Calculated properties

When CrB2 (P6/mmm) is measured, the volume is 7.82 Å³/atom (diffraction). PET-OMat-S (machine-learned potential) gives AlB2-type CrB2 [P6/mmm] a volume of 7.6 Å³ per atom.
DFT (r2SCAN) predicts that CdCrPt2 [P4/mmm] has a lattice constant a of 2.847 Å, a lattice constant c of 7.737 Å, a density of 14.68 g/cm³ and a mean distance to the nearest neighbour of 2.722 Å.
revTPSS gives OsRh8Ru [P2/m] a density of states within about 0.2 eV of the Fermi level of 1.169 states/eV per atom.
DFT (r2SCAN) gives Al8V [I4/mmm] a density of states within about 0.2 eV of the Fermi level of 0.499 states/eV per atom, a spin polarisation near the Fermi level of 5.30 % and a largest spin moment on one atom of 1.591 μB.
DFT (r2SCAN) gives Ba5Se4Te [I4/m] (in the Sr5Se4Te lattice) a shear modulus (Hill average) of 26.75 GPa, a Young's modulus (Hill average) of 71.41 GPa, an elastic constant C11 of 150.1 GPa, an elastic constant C12 of 45.26 GPa and an elastic constant C13 of 21.29 GPa.
MEAM (force field) predicts that NiPt [Amm2] (+1% [001] uniaxial strain) has a volume of 13.1 Å³ per atom.
N12 predicts that B20 CrGe has a net moment of 0.34 μB per atom.
r²SCAN+D3(BJ) gives C4H9PO4S [Pc] (+3% [001] uniaxial strain) a lattice constant a of 7.122 Å, a lattice constant b of 5.019 Å, a lattice constant c of 13.44 Å, a density of 1.501 g/cm³, a mean distance to the nearest neighbour of 1.246 Å and a shortest distance from S to its first shell of neighbours of 1.799 Å.
DFT (LDA) gives Fe7Sn [I4/mmm] a net moment of 1.76 μB per atom.
MACE-MPA-0 (machine-learned potential) gives Au3Co2Ti3 [P-62m] (remark: without LO-TO splitting) a top optical phonon of 216 cm⁻¹.
MACE-MPA-0 (machine-learned potential) predicts that Zr3Co2NiSi3 [P3m1] has an energy of formation of -0.36 eV per atom.
hybrid DFT (HSE06) predicts that AgCa4O5 [I4/m] has a calculated band gap of 0.00 eV.
DFT (r2SCAN) predicts that Na4HgP2 [R-3m] has a hole mass (harmonic mean over directions) of 0.829 m_e.
SevenNet-l3i5 (machine-learned potential) gives PbNiC2O6 [R-3m] a volume of 11.9 Å³ per atom.
SevenNet-0 (machine-learned potential) gives Ge2Ni [C2/m] an energy of formation of -0.16 eV per atom.
BEEF-vdW predicts that Ir4MnNb5 [P4/mmm] (remark: doubtful: it includes the strain energy of another functional's geometry) has an energy of formation of -0.41 eV per atom.
DFT (r2SCAN) gives RaAgSF [P4/nmm] a mean electron mass of 0.31 electron masses.
DFT-PBEsol gives Cs3I2ORb [Immm] an elastic Debye temperature of 99.61 K.
mBEEF gives MnZn12 [Im-3] a density of states within about 0.4 eV of the Fermi level of 0.356 states/eV per atom, a spin polarisation near the Fermi level of -11.38 % and a largest spin moment on one atom of 3.616 μB.
r²SCAN+D3(BJ) predicts that 2H-NbSe2 (+2% [11-20] uniaxial strain) has a mean transverse strain of -0.514 %.
DFT (r2SCAN) gives BeCd2HgS4 [I-42m] a volume of 22.2 Å³ per atom.
DFT-PBEsol predicts that Al2Co2IrMn2Pt [Imma] has an energy of formation of -0.46 eV per atom.
DFT-PBEsol predicts that AsPY2 [P4/mmm] has a density of states within about 0.2 eV of the Fermi level of 0.100 states/eV per atom.
DFT-PBEsol predicts that Al12CoPt3 [P4/mmm] (-0.75% isotropic strain within the (001) plane) has a density of states within about 0.4 eV of the Fermi level of 0.403 states/eV per atom, an energy relative to the unstrained cell of 1.537 meV/atom and a mean in-plane stress, positive in tension of -2.232 GPa.